r2SCAN+SOC run on rhombohedral Ta4V3C7 (space group R-3m, #166), P_C center (site 4 of 4), doped with 14.3% phosphorus finished: D(E) averaged from about 0.4 eV below to about 0.4 eV above EF = 0.482 states/eV per atom
HSE06 run on elpasolite Rb2NaCrF6 finished: cell volume per atom = 15.2 Å3/atom [observed: volume 14.91 Å³/atom (diffraction)]
HSE06 run on Be3HgTe4 (space group P-43m) finished: Poisson's ratio from the Hill-averaged bulk and shear moduli = 0.265, longitudinal sound speed in the polycrystalline material = 3.987 km/s, transverse elastic wave velocity in the polycrystal = 2.255 km/s, Debye temperature from elastic constants = 254.2 K
HSEsol run on Ca3PbH2 (space group Cmcm) finished: calculated bandgap energy = 0.48 eV
HSE06+D3 run on trigonal ScAgP2Se6 (space group P-31c, #163), ultrathin sheet, N = 2 layers finished: electron affinity χ = 3.69 eV
PBEsol run on Ni3GeSi, slab cut parallel to the (11-20) plane, ca. 8 Å thick, in the ordered crystal's own setting, outermost Ge sites occupied by V finished: average distance from each atom to its closest neighbor = 2.296 angstrom, thickness t measured between outermost atomic centres = 6.082 angstrom, shortest interatomic distance between a substituted site and the remainder of the film = 2.380 angstrom
r2SCAN run on trigonal Ba6Mg6AsP5H6 (space group P31m, #157) finished: directionally averaged hole effective mass (harmonic mean) = 0.636 m_e, mixing energy relative to BaMgAsH and BaMgPH in the P3m1 structure = 0.357 meV per atom
r2SCAN+rVV10 run on orthorhombic Ta2Ru3Pd3 (space group Pmmm, #47), Ni_Pd center (next to 2 Pd, 6 Ru and 4 Ta), 1 of 12 replaced finished: D(E) averaged from about 0.4 eV below to about 0.4 eV above EF = 0.674 states/eV per atom